{"formula": "ordered W0.75Mo0.25", "sg": "Cmcm", "xc": "TPSS", "D(E) averaged from about 0.2 eV below to about 0.2 eV above EF [states/eV per atom]": 0.462}
{"formula": "RbIBrCl", "sg": "R3m", "xc": "r2SCAN", "static dielectric constant ε0": 11.2}
{"formula": "TaNbSi", "sg": "Fmmm", "xc": "SevenNet-l3i5 (machine-learned potential)", "remark": "without LO-TO splitting", "top zone-centre optical mode [cm^-1]": 367}
{"formula": "Cd3Hg2STe4", "sg": "Imm2", "xc": "r2SCAN", "E_f [eV atom⁻¹]": -0.45}
{"formula": "VAg", "sg": "Pmma", "xc": "WC", "D(E) averaged from about 0.2 eV below to about 0.2 eV above EF [states/eV per atom]": 0.963, "mean magnitude of the group velocity on the Fermi surface [10⁵ m/s]": 2.966}
{"formula": "ZrCu2Ga", "sg": "P4/mmm", "xc": "PET-OMAD-S (machine-learned potential)", "E_f [eV atom⁻¹]": -0.19}
{"formula": "ordered Mg2Ge0.5Sn0.5", "sg": "R-3m", "xc": "PET-OMAD-S (machine-learned potential)", "polycrystalline shear modulus in the Voigt-Reuss-Hill approximation [GPa]": 28.51, "Hill-averaged Young's modulus [GPa]": 70.68, "C11 [GPa]": 80.85, "C12 [GPa]": 29.18, "C13 [GPa]": 24.89, "C33 [GPa]": 87.84}
{"formula": "SrMgTl2Cl6", "sg": "R-3", "xc": "PBEsol", "lowest Γ-point phonon frequency excluding acoustic modes (imaginary reported as negative) [cm^-1]": 34.34, "average high-frequency dielectric constant": 3.457, "direction-averaged n(0)": 1.859, "birefringence (ne − no)": -0.041}
{"formula": "frohbergite (FeTe2)", "case": "P = 4.5 GPa", "xc": "LDA", "atomic volume [Å³ per atom]": 19.0, "measured": "FeTe2 (Pnnm) at ambient pressure: volume 21.44 Å³/atom (diffraction)"}
{"formula": "ScZrGe", "sg": "P4/nmm", "xc": "PBEsol", "E_f [eV atom⁻¹]": -0.73}
{"formula": "Ag2Sn3", "sg": "P-3m1", "xc": "r2SCAN", "E_f [eV atom⁻¹]": 0.17}
{"formula": "V2MoRu", "sg": "P4/mmm", "xc": "HSE12s", "atomic volume [Å³ per atom]": 13.5}